Simulation summary

- zeta′-Au5Sn: GGA-PBEsol formation energy -0.1 eV per atom; vs experiment: formation enthalpy = -34.8 kJ/mol (ζ′, hcp)
- Al2Ga3N6Y in P3m1, no. 156: PET-MAD-S 1.6 (machine-learned potential) volume 12 Å³ per atom
- δ2-MoN, -1.5% uniaxial strain along [0001]: DFT-LDA volume 10 Å³ per atom; vs experiment: unstrained MoN (P63mc): volume = 10.01 Å³/atom (diffraction)
- B2Ir3Pt3Ta2 in P4mm, no. 99: r2SCAN meta-GGA calculated band gap 0.0 eV
- WTi3C4 in R-3m, -2% biaxial strain in the (0001) plane: PET-OMat-S (machine-learned potential) energy relative to the unstrained cell 14.65 meV/atom, mean in-plane stress, positive in tension -11.73 GPa
- Sr3HfSn2O9 in P4/mmm, on the lattice of Sr3HfTi2O9: mBJ electron effective mass 0.37 electron masses
- Hf2NaO6Sc in I-42m, no. 121: GGA-PBEsol hole mass (harmonic mean over directions) 1.196 m_e
- GeSi in Pnma, no. 62, +3% uniaxial strain along [010]: GGA-PBE longest distance from Si to its first shell of neighbours 2.445 Å, mean transverse strain -0.559 %
- CoNi3Si8 in Pmmm, no. 47: GGA-PBEsol volume 13 Å³ per atom
- GeSi2 in P-3m1, no. 164, -2% biaxial strain in the (0001) plane: GGA-PBEsol lattice constant a 3.817 Å, lattice constant c 9.607 Å, density 3.529 g/cm³, mean distance to the nearest neighbour 2.349 Å, shortest distance from Si to its first shell of neighbours 2.342 Å, longest distance from Si to its first shell of neighbours 2.357 Å
- InN4ScY2 in P2/m, no. 10, -1% biaxial strain in the (010) plane: GGA-PBEsol energy relative to the unstrained cell 3.243 meV/atom, mean in-plane stress, positive in tension -3.859 GPa
- As5Bi3O12 in P1, no. 1: DFT-LDA formation energy -1.2 eV per atom
- Al2AsP in P3m1, no. 156, +3% biaxial strain in the (0001) plane: GFN1-xTB (tight binding) lowest optical phonon at the zone centre (negative if imaginary) 71.78 cm⁻¹
- HfSi2Ti in P21/m, no. 11, -0.8% uniaxial strain along [100]: PET-OMAD-S (machine-learned potential) energy relative to the unstrained cell 0.827 meV/atom, uniaxial stress, positive in tension -2.160 GPa
- CaCo2P2 in I4/mmm: GGA-PBEsol volume 14 Å³ per atom
- CuNiV6 in Pm-3, no. 200: GGA-PBE Poisson's ratio (Hill average) 0.298, longitudinal speed of sound in a polycrystal 6.675 km/s, transverse speed of sound in a polycrystal 3.581 km/s, elastic Debye temperature 507.5 K
- Fe2PdPt in Pmmm, no. 47: PET-OMat-S (machine-learned potential) (remark: without LO-TO splitting) highest zone-center phonon 225 cm⁻¹
- NaMnHg2F7 in Imma: r2SCAN meta-GGA magnetic moment 0.0 μB per atom
- Bi4PO4I in C2/m: SevenNet-0 (machine-learned potential) bulk modulus 51 GPa
- Ca3FMnO4 in Cc, no. 9: r2SCAN meta-GGA largest spin moment on one atom 3.570 μB
- MoSeTe, sheet: DFT-LDA electron effective mass 0.58 electron masses
- Cd4Mg2S3Se3 in P-3m1: GGA-PBE volume 21 Å³ per atom
- GeSe, sheet, +1% biaxial strain in its plane: PW91 electron affinity 3.5 eV
- N6TaW4Zr in P3m1, no. 156: MACE-MPA-0 (machine-learned potential) volume 11 Å³ per atom